Computed values

monoclinic SnSiGe2O8 [P2/m, #10] / PBEsol+D3(BJ) (remark: doubtful: the differences between the cells may be largely numerical noise or rounding) / hole eff. mass (directional harmonic avg.) 1.451 m₀
spinel MnCr2S4 [Fd-3m] / GGA-PBE (remark: not the ground state) / hole eff. mass (directional harmonic avg.) 2.370 m₀ / maximum atom-resolved spin moment 3.985 μ_B; vs measured: ordered moment 4.7 μB (powder, for Mn, 4.2 K, neutron diffraction)
K4ZnP2 [C2221], +3% biaxial strain in the (001) plane / r²SCAN (remark: doubtful) / hole eff. mass (directional harmonic avg.) 1.513 m₀
tetragonal La2ScAlO6 (lanthanum scandium aluminum oxide) [P4/mmm, #123], under 4.5 GPa pressure / GGA-PBEsol / hole eff. mass (directional harmonic avg.) 0.743 m₀
thenardite (Na2SO4) [Fddd], -1.5% biaxial strain in the (001) plane / rSCAN (remark: doubtful) / hole eff. mass (directional harmonic avg.) 3.675 m₀
hexagonal ZnS / GGA-PBEsol / hole eff. mass (directional harmonic avg.) 0.426 m₀; vs measured: hole mass 1.4 m_e (along c, top)
monoclinic ordered Hg0.25Zn0.75S [Cm, #8] / GGA-PBE / hole eff. mass (directional harmonic avg.) 0.358 m₀
ferroelectric LiNbO3 [R3c], -2% uniaxial strain along [1-100] / GGA-PBEsol / hole eff. mass (directional harmonic avg.) 1.817 m₀ / ΔE vs. the undeformed cell 2.306 meV per atom / uniaxial stress σ (positive in tension) -3.536 GPa
monoclinic ScTaO4 (scandium tantalum oxide) [P2_1/c, #14] / GGA-PBEsol / hole eff. mass (directional harmonic avg.) 2.662 m₀
BaSrCa2Ti4O12 [I4/mmm], +2% biaxial strain in the (001) plane / GGA-PBE (remark: doubtful) / hole eff. mass (directional harmonic avg.) 1.284 m₀ / ΔE vs. the undeformed cell 9.962 meV per atom
cubic intermetallic Cs3Bi [Fm-3m, #225], under 2 GPa pressure / GGA-PBEsol / hole eff. mass (directional harmonic avg.) 0.507 m₀
trigonal AlBN2 [P3m1, #156], -3% [11-20] uniaxial strain, lateral dimensions fixed / GGA-PBEsol / hole eff. mass (directional harmonic avg.) 0.863 m₀ / ΔE vs. the undeformed cell 11.62 meV per atom / uniaxial stress σ (positive in tension) -14.63 GPa
GeBi3SbTe7 [P3m1], at 1 GPa / GLLB-SC / hole eff. mass (directional harmonic avg.) 0.068 m₀
beta-Zr2N2S, uniaxial strain ε = +1.5% along [1-100] / r²SCAN / hole eff. mass (directional harmonic avg.) 0.485 m₀ / ΔE vs. the undeformed cell 1.928 meV per atom / uniaxial stress σ (positive in tension) 2.835 GPa
Pb6SeS5 [C2/m], +0.75% biaxial strain in the (010) plane / GGA-PBE (remark: doubtful) / hole eff. mass (directional harmonic avg.) 0.150 m₀
monoclinic ZrGeSi2O8 [C2/m, #12] / GGA-PBE / hole eff. mass (directional harmonic avg.) 1.534 m₀
monoclinic NbVO5 (niobium vanadium oxide) [Cm, #8], -3.6% equibiaxial strain in (001) / r²SCAN (remark: doubtful) / hole eff. mass (directional harmonic avg.) 1.906 m₀ / ΔE vs. the undeformed cell 32.41 meV per atom
tetragonal ordered AlSb0.5As0.5 [P-4m2, #115] / rSCAN / hole eff. mass (directional harmonic avg.) 0.209 m₀
orthorhombic Y2PF3 [Cmmm, #65], under 4 GPa pressure / GLLB-SC / hole eff. mass (directional harmonic avg.) 3.181 m₀
orthorhombic ordered Mg0.5Zn0.5O [Ima2, #46], +2.25% [010] uniaxial strain, lateral dimensions fixed / GGA-PBEsol / hole eff. mass (directional harmonic avg.) 0.777 m₀ / ΔE vs. the undeformed cell 3.532 meV per atom / uniaxial stress σ (positive in tension) 4.512 GPa
monoclinic GaScO3 (gallium scandium oxide) [Cm, #8], at the lattice parameters of GaAlO3 / LDA / hole eff. mass (directional harmonic avg.) 1.801 m₀
TiSiO4 [Cmmm] / r2SCAN+D3(BJ) / hole eff. mass (directional harmonic avg.) 1.735 m₀ / Hill shear modulus 162.3 GPa / Hill Young's modulus EH 406.9 GPa
Mg3Ag2S4 [P-43m] / GGA-PBEsol / hole eff. mass (directional harmonic avg.) 0.311 m₀ / Hill shear modulus 16.99 GPa / Hill Young's modulus EH 46.47 GPa / C11 78.02 GPa / C12 48.51 GPa
AgSbF4 [Cmmm] / GGA-PBE / hole eff. mass (directional harmonic avg.) 1.023 m₀
SiO2 [P6322], +2.4% biaxial strain in the (0001) plane / revPBE (remark: doubtful) / hole eff. mass (directional harmonic avg.) 1.597 m₀
α-Si3N4 [P31c] / LDA / hole eff. mass (directional harmonic avg.) 1.371 m₀
HfPtS2Se2, freestanding sheet, +0.8% equibiaxial in-plane strain / r²SCAN / hole eff. mass (directional harmonic avg.) 0.377 m₀ / ΔE vs. the undeformed cell 1.144 meV per atom / avg. in-plane σ2D (tension > 0) 0.673 N/m
trigonal WMoSe2Te2 [P3m1, #156], +1.5% equibiaxial strain in (0001) / PBE+D3(BJ) / hole eff. mass (directional harmonic avg.) 0.918 m₀ / ΔE vs. the undeformed cell 5.489 meV per atom / mean in-plane normal stress in the tension-positive convention 2.696 GPa
trigonal Zn4Ta2O9 (zinc tantalum oxide) [P-3c1, #165] / r²SCAN / hole eff. mass (directional harmonic avg.) 1.481 m₀
rhombohedral ordered GaP0.4As0.6 [R3m, #160], -1.5% equibiaxial strain in (0001) / GGA-PBE / hole eff. mass (directional harmonic avg.) 0.109 m₀ / ΔE vs. the undeformed cell 5.219 meV per atom / mean in-plane normal stress in the tension-positive convention -2.537 GPa
cubic AlAs, -0.5% equibiaxial strain in (001) / WC / hole eff. mass (directional harmonic avg.) 0.232 m₀ / ΔE vs. the undeformed cell 0.393 meV per atom / mean in-plane normal stress in the tension-positive convention -0.544 GPa
GaAl5PSb4As [Pm] / GGA-PBE / hole eff. mass (directional harmonic avg.) 0.159 m₀